{"compound": "TaTiB2 (tantalum titanium boride)", "space_group": "R-3m, rhombohedral", "system": "(10-10)-oriented surface, 4.7 Å film", "method": "PBE", "average nearest-neighbor distance [Å]": 2.200, "vertical distance between the film's topmost and bottommost nuclei [Å]": 4.658, "shortest interatomic distance [Å]": 2.134}
{"compound": "ZrSSe", "space_group": "P3m1", "system": "sheet, 2 layers", "experimental value": "ZrSSe (P-3m1): band gap = 1.46 eV (single crystal, n-type, approximate)", "method": "r2SCAN+D3(BJ)", "computed VBM–CBM gap [eV]": 0.98}
{"compound": "(001) rock salt HLi surface", "system": "10.1 Å film", "method": "rSCAN", "ionisation energy [eV]": 4.36}
{"compound": "VZn3", "space_group": "Pm-3m", "system": "(111) surface, 6.5 Å film", "method": "AM05", "mean density of states in a window of roughly ±0.2 eV centred on EF [states/eV per atom]": 1.343}
{"compound": "O10PdPtTe4", "space_group": "P-1, triclinic", "method": "LDA", "computed VBM–CBM gap [eV]": 0.24}
{"compound": "Mo4FeCoB4 (molybdenum iron cobalt boride)", "space_group": "P4/m, tetragonal", "method": "LDA", "remark": "doubtful: it includes the strain energy of another functional's geometry", "E_f [eV per atom]": -0.45}
{"compound": "(010) beta-NaFeO2-type GeN2Zn surface", "system": "9.6 Å film", "experimental value": "bulk GeN2Zn (Pna21): band gap = 3.2 eV (powder, diffuse reflectance at room temperature)", "method": "HSE06@PBE", "computed VBM–CBM gap [eV]": 3.00}
{"compound": "(110) intermetallic MgLaHg2 surface", "space_group": "Fm-3m, cubic", "system": "10.5 Å film", "method": "PBE", "mean density of states in a window of roughly ±0.2 eV centred on EF [states/eV per atom]": 0.578}
{"compound": "F4GeSn", "space_group": "P2_1, monoclinic", "system": "atomically thin sheet, 2 layers", "method": "rVV10", "remark": "doubtful", "conduction-band effective mass [m0]": 0.89}
{"compound": "Pd4S5Se3", "space_group": "R3, rhombohedral", "method": "r²SCAN", "remark": "doubtful: it includes the strain energy of another functional's geometry", "ΔE_mix vs. Pa-3 PdSe2 and Pa-3 PdS2 [meV per atom]": 18.05}
{"compound": "SnO2 (tin oxide)", "space_group": "P3_221, trigonal", "system": "(0001)-oriented surface, 10.4 Å film", "experimental value": "SnO2 (P42/mnm): electron affinity = 4.8 eV", "method": "HSE06", "conduction band minimum below the vacuum level [eV]": 5.13}
{"compound": "CGe3PbSi2Sn", "space_group": "Pm, monoclinic", "method": "LAK", "computed VBM–CBM gap [eV]": 0.00}
{"compound": "Re4S5Se3", "space_group": "Pm, monoclinic", "method": "BLYP", "remark": "doubtful: it includes the strain energy of another functional's geometry", "E_f [eV per atom]": -0.16}
{"compound": "(110) zinc blende AlP surface", "space_group": "F-43m, cubic", "system": "15.5 Å film", "method": "PBEsol", "conduction band minimum below the vacuum level [eV]": 4.60}
{"compound": "Mo2Nb2SSe5", "space_group": "Pm, monoclinic", "method": "PET-OMat-S (machine-learned potential)", "bulk elastic modulus [GPa]": 59}
{"compound": "AsGaIn2P2", "space_group": "P3m1, trigonal", "system": "point defect V_In[0] (next to 4 P), 24-atom cell, from the pure elements", "method": "SevenNet-0 (machine-learned potential)", "E_f [eV]": 2.58}